Simulation summary

compound; space group; system; measured; method; remark; result
Co2GeLaN; Cmcm; -; -; r²SCAN; -; net magnetic moment μ 0.0 μB/atom
Mn2Ni; I4/mmm; -; -; PBEsol+DMFT at 600 K with a fixed double counting; -; magnetic-ion character at the poorer band edge in DMFT, set to 0 if gapless or if a wide band determines the gap 0.00 %
B2CaIr3; P6/mmm; -; -; r²SCAN; -; calculated VBM–CBM gap 0.0 eV
B4CrTm; Pbam; -; -; r²SCAN; 4f moments left out; "maximum local magnetic moment 1.57 μ_B; saturation magnetisation μ_0M_s 0.00 T; abs(P(EF)) 0.00 %; energetic preference for ferromagnetism over the lowest-lying alternative ordering -206 meV per magnetic atom"
Cu2GeTeS2; Cc; -; -; HSE; -; "calculated lowest direct bandgap 1.25 eV; calculated band-gap energy (incl. SOC) 1.14 eV"
alpha-titanium silicocarbide; -; spin polarisation off; Ti3SiC2 (P63/mmc): density = 4.53 g/cm³ (theoretical (X-ray) density); r²SCAN; -; "density 4.51 g/cm³; E_coh 6.59 eV/atom; N(EF) 0.355 per eV per atom"
LaMnN2; Pmmn; -; -; r²SCAN; -; "maximum local magnetic moment 2.95 μ_B; saturation magnetisation μ_0M_s 0.00 T; energetic preference for ferromagnetism over the lowest-lying alternative ordering -182 meV per magnetic atom"
TiTaC2; R-3m; -; -; r²SCAN; -; "modulus of rigidity 223 GPa; elastic modulus (E) 536 GPa"
IrO6Sr4; R-3c; -; -; r²SCAN; -; "density 6.51 g/cm³; E_compound − E_competing phases -22 meV/atom; E_coh 5.35 eV/atom"
CuS2; Pa-3; (201) surface; -; r²SCAN; -; work function Φ 5.4 eV
Co2Te3O8; C2/c; -; formation enthalpy = -1514 kJ/mol (powder, 298.15 K, acid-solution calorimetry in 5 N HCl); HSE; -; formation energy from the elements -1.2 eV/atom
MoSi2-type Al2Fe; -; -; -; PBEsol+DMFT at 600 K with a fixed double counting; -; "magnetic-ion character at the poorer band edge in DMFT, set to 0 if gapless or if a wide band determines the gap 0.00 %; mean long-time local moment on iron in dynamical mean-field theory 0.11 μ_B"
zircon-type hafnium orthosilicate; -; -; formation enthalpy = -2050 kJ/mol (powder, 298 K, drop solution calorimetry); the RPA on formation and cohesion (on r2SCAN's orbitals); -; "atomisation energy per atom within the random phase approximation (RPA) 6.89 eV/atom; RPA formation energy -3.45 eV/atom"
FeRhS4; P21/c; (010)-oriented surface; -; r²SCAN; -; surface energy 0.6 J/m2
tin monotelluride (SnTe); Pnma; -; SnTe (Fm-3m): formation enthalpy = -14.5 kcal/mol (298 K); r2SCAN+rVV10; -; formation energy from the elements -0.3 eV/atom
Zn5Te4S; P3m1; -; -; HSE; -; calculated lowest direct bandgap 1.29 eV